Calculated properties

PBEsol gives the (10-11) surface plane of 3R-CaSi2 (slab thickness = 16.1 Å) a work function of 3.86 eV. MACE-MPA-0 (machine-learned potential) gives MgCdCr4Se8 (F-43m) a formation energy of -0.65 eV/atom. PBEsol gives a neutral Ga vacancy in a sheet of GaTe (36-atom cell, Te-rich) a formation energy of 1.46 eV. r²SCAN gives the (110) surface plane of SC16 GaAs (slab thickness = 7.3 Å) (remark: doubtful: the cells may differ in a second way, such as a distortion that only some of them made, so their differences needn't come from the stated change) an electron affinity of 4.12 eV. Experiment gives GaAs (F-43m) an electron affinity of 4.07 eV (single crystal, (110) face, photoelectric threshold minus gap). LDA gives Mg incorporated on the Sb sublattice in AsSbSe3 (Pnma) (substituted fraction x = 1/8) (remark: doubtful: it includes the strain energy of another functional's geometry) a substitution energy of -1.38 eV. PBE gives the (110) surface plane of MgZnO2 (P4/mmm) (slab thickness = 8.5 Å) (remark: doubtful: it includes the strain energy of another functional's geometry) a surface energy of 0.64 J/m2. PBE gives the (001) surface of α-Sr2CrO4 (I4/mmm) (6.3 Å film) a net magnetic moment of 0.29 μB/atom. MACE-MPA-0 (machine-learned potential) predicts that WP2 (C2/m) has a volume of 14.9 Å³/atom. In the lab, it shows a volume of 14.60 Å³/atom (diffraction). PBEsol gives a neutral O-site vacancy (site 2 of 4) in GeSi3O8 (C2) (24-atom supercell) a calculated widest gap near the Fermi level of 5.258 eV and a calculated gap between filled and empty levels of 5.258 eV. r²SCAN gives the (11-20) surface plane of TiP-type HfAs (slab thickness = 5.6 Å) a work function of 4.05 eV. PBEsol gives the (11-20) surface of Cd3HgSeTe3 (R3m) (11.3 Å film) a surface energy of 0.23 J/m2. RPBE gives the (001) surface of C54 TiSi2 (Fddd) (8.6 Å film) a work function of 3.55 eV. Experimentally, TiSi2 (Fddd) has a work function of 4.53 eV (photoemission in ultrahigh vacuum). PBE gives the (010) surface plane of Cd5Se2Te3 (Cm) (slab thickness = 6.9 Å) a mean distance to the nearest neighbour of 2.700 Å, a distance between the film's outermost nuclei of 5.067 Å and a shortest distance between two atoms of 2.620 Å. r²SCAN gives Zn3CdTe4 (Pm-3m) a density of states within about 0.4 eV of the Fermi level of 0.353 states/eV per atom. PBEsol predicts that the (010) surface plane of yellow-phase CsPbI3 (slab thickness = 9.5 Å) has a calculated smallest direct gap of 2.689 eV. HSE06 predicts that PbSnSTe (R3m) has a calculated smallest direct gap of 0.374 eV. PBE predicts that a neutral Li interstitial in Ge13Si3 (Cm) (32-atom cell, Ge-rich) (remark: doubtful) has a formation energy of 0.10 eV. r²SCAN gives the (100) surface plane of Co2GeSi (P21) (slab thickness = 8.9 Å) (remark: doubtful: it includes the strain energy of another functional's geometry) a surface energy of 1.59 J/m2. r²SCAN gives S incorporated on the N sublattice (site 5 of 5) in Ta4W2CN5 (Pm) (substituted fraction x = 1/10) a lattice constant a of 5.319 Å, a lattice constant b of 2.927 Å, a lattice constant c of 9.084 Å, a mean distance from the doped site to its 5 nearest neighbours of 2.371 Å and a change in volume per atom of 3.939 %. AM05 gives the (001) surface of W2MoSi6 (C222) (19.9 Å film) (remark: doubtful: it includes the strain energy of another functional's geometry) a surface energy of 2.36 J/m2. SevenNet-0 (machine-learned potential) predicts that C incorporated on the N sublattice (site 3 of 3) in HfZr3N4 (Pmmm) (substituted fraction x = 1/16) has a substitution energy of 1.21 eV. PBE gives Sn incorporated on the Mg sublattice in PtMg2 (Fm-3m) (substituted fraction x = 1/16) a density of states within about 0.4 eV of the Fermi level of 0.357 states/eV per atom. WC predicts that orthorhombic InS has a calculated band gap of 0.82 eV. In experiments on it, the band gap is 1.9 eV (orthorhombic). PBEsol gives the (010) surface plane of CoAuSi2 (Pmn21) (slab thickness = 11.0 Å) (remark: doubtful: it includes the strain energy of another functional's geometry) a surface energy of 1.49 J/m2. PBE+D3(BJ) predicts that an ultrathin sheet of HfTaSe4 (C2/m) (1-layer slab) has a formation energy of -0.91 eV/atom. PBEsol gives a neutral S-site vacancy (next to 5 Bi and 1 Sb) in a sheet of Bi3SbS3Te3 (20-atom supercell) (remark: doubtful) an electron affinity of 4.56 eV. PBEsol predicts that MgZn3Si4O12 (C2) has a shear modulus (Hill average) of 55.10 GPa, a Young's modulus (Hill average) of 137.7 GPa, a highest zone-centre vibration of the computed cell of 1043 cm⁻¹, a Poisson's ratio (Hill average) of 0.250, a longitudinal speed of sound in a polycrystal of 6.470 km/s and a transverse speed of sound in a polycrystal of 3.736 km/s. PET-OMat-S (machine-learned potential) gives a neutral Li-site vacancy (next to 4 Ag and 4 Li) in Li2AgSn (F-43m) (pure-element reservoirs, 32-atom supercell) a formation energy of 1.11 eV. PBE gives Al incorporated on the Ge sublattice (site 1 of 2) in GeSi2N4 (Pm) (substituted fraction x = 1/4) a lattice constant a of 7.779 Å, a lattice constant b of 2.980 Å, a lattice constant c of 7.830 Å, a mean distance from the doped site to its 4 nearest neighbours of 1.842 Å and a change in volume per atom of 0.214 %. optB88-vdW gives a neutral Cl-site vacancy in La2CCl (R-3m) (pure-element reservoirs, 28-atom supercell) (remark: doubtful: it includes the strain energy of another functional's geometry) a formation energy of 4.73 eV. PBEsol predicts that ZrTiC2 (R-3m) has a density of states within about 0.4 eV of the Fermi level of 0.169 states/eV per atom. HSE03 gives NaAgCO3 (P63/mmc) a calculated band gap of 2.48 eV.